| crystal | space group | method | result | lab value |
|---|---|---|---|---|
| D03 Fe<sub>3</sub>Ga | Fm-3m, No. 225 | B3LYP | cell length a 5.948 Å | a = 5.812 Å |
| PrNi5 | P6/mmm | optB86b-vdW | cell length a 4.944 Å; unit cell dimension c 3.940 Å | a = 4.958, c = 3.98 Å (diffraction) |
| CaTi2O4-type MgCr<sub>2</sub>O<sub>4</sub> | - | r2SCAN+D3 | cell length a 2.832 Å; unit cell dimension b 9.458 Å; unit cell dimension c 9.640 Å | a = 2.851, b = 9.489, c = 9.679 Å (powder, X-ray diffraction, on the paper's own axes) |
| γ-InSe | R3m | vdW-DF-cx | cell length a 4.018 Å; unit cell dimension c 25.003 Å | a = 4.002, c = 24.961 Å (gamma polytype, rhombohedral, X-ray diffraction) |